Calculated properties

* monoclinic SnRu2Se2Cl4 (C2/m): r2SCAN meta-GGA formation energy -0.58 eV/atom
* orthorhombic Na3Mn3BiP2 (Pmmn): r2SCAN+rVV10 formation energy -0.55 eV/atom
* tetragonal Pd2OF2 (I4_1/amd): r2SCAN meta-GGA formation energy -0.97 eV/atom
* triclinic Rb3Mo7S14Cl3 (P1): r2SCAN+rVV10 formation energy -1.24 eV/atom
* triclinic Hg3AlCl4 (P-1): r2SCAN+D4 formation energy -1.11 eV/atom
* triclinic LuMoO4(IO3) (P-1): r2SCAN+D4 formation energy -2.00 eV/atom
* Ba2ScAlTe5 (Cmc21): r2SCAN+rVV10 formation energy -1.52 eV/atom
* tetragonal Tl6SI4 (P4/mnc): r2SCAN+rVV10 formation energy -0.65 eV/atom; vs expt.: formation enthalpy = -595 kJ/mol (at 298 K, by electromotive force measurements)
* rhombohedral ScMgMn6Ge5 (R3m): r2SCAN meta-GGA formation energy -0.16 eV/atom
* orthorhombic NdTaO4 (Cmcm): DFT (PBE) formation energy -3.13 eV/atom
* monoclinic Sb2O2(SO4) (C2): DFT (PBE) formation energy -1.30 eV/atom
* triclinic S2O3Cl4 (P-1): r2SCAN+D4 formation energy -0.71 eV/atom
* orthorhombic Ag2O3 (Fdd2), nonmagnetic calculation: HSE06 hybrid DFT formation energy 0.28 eV/atom; vs expt.: Ag2O3 (Fdd2): formation enthalpy = 33.9 kJ/mol (298 K)
* orthorhombic EuGe (Pnma): DFT (PBE) formation energy -0.74 eV/atom
* monoclinic NaMnO2: DFT (PBE) formation energy -1.72 eV/atom
* orthorhombic V2B3 (Cmcm): r2SCAN meta-GGA formation energy -0.85 eV/atom; vs expt.: formation enthalpy = -0.71551 eV/atom (298 K)
* BiCl3 (Pnma): DFT (PBE) formation energy -0.99 eV/atom; vs expt.: BiCl3 (phase not stated): formation enthalpy = -379 kJ/mol (298 K)
* orthorhombic BeH(BH4) (I2_12_12_1): DFT (PBE) formation energy -0.09 eV/atom
* tetragonal Cs3Tl2In (I4/mmm): DFT (PBE) formation energy -0.08 eV/atom
* monoclinic Bi2MnO3F3 (P2_1): r2SCAN+rVV10 formation energy -2.15 eV/atom
* tetragonal Rb2OsCl6 (I4/mmm): r2SCAN+rVV10 formation energy -1.51 eV/atom
* hexagonal SnS (P6_3mc): optB86b-vdW formation energy -0.44 eV/atom; vs expt.: SnS (Pnma): formation enthalpy = -100.42 kJ/mol (298 K)
* BaCO2F2 (C2/m): r2SCAN meta-GGA formation energy -2.73 eV/atom
* monoclinic Al3PSe3 (Cm): HSE06 hybrid DFT formation energy -0.91 eV/atom
* monoclinic NiVF8 (C2/m): r2SCAN+U formation energy -2.30 eV/atom
* tetragonal Hf5IrAu4 (P4/n): DFT (PBE) formation energy -0.55 eV/atom
* tetragonal RbAg2PS4 (I-42m): HSEsol formation energy -0.58 eV/atom
* cubic MgInBr3 (Pm-3m): r2SCAN+rVV10 formation energy -1.25 eV/atom
* InCl (P4/nmm): r2SCAN meta-GGA formation energy -0.95 eV/atom; vs expt.: InCl (cubic, P213): formation enthalpy = -0.964 eV/atom
* CrH3TeO6 (R3): r2SCAN meta-GGA formation energy -1.30 eV/atom
* orthorhombic Sc6NiSi3 (Cmcm), nonmagnetic calculation: DFT (PBE) formation energy -0.65 eV/atom
* Be2BPN4 (I-42m): r2SCAN meta-GGA formation energy -1.15 eV/atom